Computed values

CsIF6 [R-3], (11-20) surface, 8.1 Å film / DFT-PBEsol / EA 3.49 eV
AuAg2In [I4/mmm], Pb substituting for Ag, 1 in 18 / DFT-r2SCAN / lattice parameter a 4.118 Å / lattice constant c 8.849 Å / mean dopant-site bond length (CN = 12) 3.088 Å / ΔV/V (per-atom volumes) 2.329 %
Mo2Rh2Pt5 [C2/m] / DFT-PBEsol / B0 298 GPa
tetragonal Mn3Ni2 [P4/mmm, No. 123], (001) facet, 7.6 Å film / DFT-r2SCAN / computed E_gap 0.00 eV
Ag5Al [P-3m1], (11-20) surface, 8.7 Å film / r2SCAN+SOC (remark: doubtful) / electronic density of states near the Fermi level (within about 0.2 eV) 0.363 states/eV per atom
monoclinic La3Pd8Cu [Cm, No. 8], neutral lanthanum vacancy defect (next to 1 Cu, 3 La and 12 Pd), 36-atom cell / DFT-PBEsol / electronic density of states near the Fermi level (within about 0.4 eV) 0.520 states/eV per atom
rhombohedral TiNbC [R3m, No. 160] / DFT-r2SCAN / volume 13.7 Å³ per atom
tetragonal RaCrS2 [P4/nmm, No. 129] / DFT-r2SCAN / electronic density of states near the Fermi level (within about 0.2 eV) 0.176 states/eV per atom / spin polarization near the Fermi level 100 % / highest spin moment of any atom 3.522 μ_B
trigonal Ti2V5W5 [P3m1, No. 156], substitutional tantalum on the vanadium site (next to 2 Ti, 3 V and 9 W), 1 in 15 / WC / electronic density of states near the Fermi level (within about 0.4 eV) 1.191 states/eV per atom
Fe2Hf3Si4 [C2/m] / DFT-HSE06 / electronic density of states near the Fermi level (within about 0.2 eV) 0.247 states/eV per atom
rhombohedral Bi2Se3 [R-3m], V substituting for Bi, 1 in 14 / r2SCAN+rVV10 / total spin magnetic moment of the cell 2 μ_B
RbCr5S8 [C2/m] / DFT-HSE06 / magnetic moment 1.07 μB per atom
hexagonal RbK5AsBi [P-6m2, No. 187] / DFT-r2SCAN / volume 42.8 Å³ per atom
NiBi2 [Pa-3], (110) surface, 9.2 Å film / vdW-DF3-opt1 (remark: doubtful: it includes the strain energy of another functional's geometry) / γ_surf 0.69 J/m2
cubic BaAgSn [P2_13, No. 198] / SevenNet-0 (machine-learned potential) (remark: without LO-TO splitting) / maximum zone-center phonon frequency (no LO-TO splitting) 156 1/cm
Sc3Rh2PdGa3 [P31m], neutral Sc-on-Ga antisite, 27-atom cell / optB88-vdW / electronic density of states near the Fermi level (within about 0.4 eV) 0.654 states/eV per atom
PdCd [P4/mmm] / r2SCAN-L (remark: doubtful: it includes the strain energy of another functional's geometry) / enthalpy of formation -0.42 eV/atom
BaBi3 [Pm-3m], (311) surface, 9.1 Å film / PET-OMAD-S (machine-learned potential) / γ_surf 0.39 J/m2
triclinic C3NH5Br [P-1, No. 2] / r2SCAN+D3(BJ) / volume 10.5 Å³ per atom; vs observed: volume 10.66 Å³/atom (100 K, diffraction)
triclinic Sc6As3PS2 [P-1, No. 2] / DFT-r2SCAN / lattice parameter a 3.794 Å / b lattice parameter 7.585 Å / lattice constant c 8.483 Å
monoclinic ordered AlP0.6As0.4 [C2, No. 5] / HLE17 / harmonic mean of the directional hole effective masses 0.368 m0
cotunnite plumbous chloride, (001) facet, 10.0 Å film / DFT-r2SCAN / γ_surf 0.32 J/m2
triclinic FeAsO4 (iron(III) arsenate) [P-1, No. 2], neutral oxygen vacancy defect (site 2 of 4), 36-atom cell / DFT-PBEsol / computed widest DOS gap near the Fermi level EF 0.646 eV / computed HOMO-LUMO gap 0.646 eV
hexagonal TiCu2Al [P6_3/mmc, No. 194], substitutional manganese on the copper site, 1 in 16 / DFT-PBEsol (remark: doubtful: the average over energy may be far from the value at the Fermi level itself, and can even change the other way) / electronic density of states near the Fermi level (within about 0.4 eV) 0.537 states/eV per atom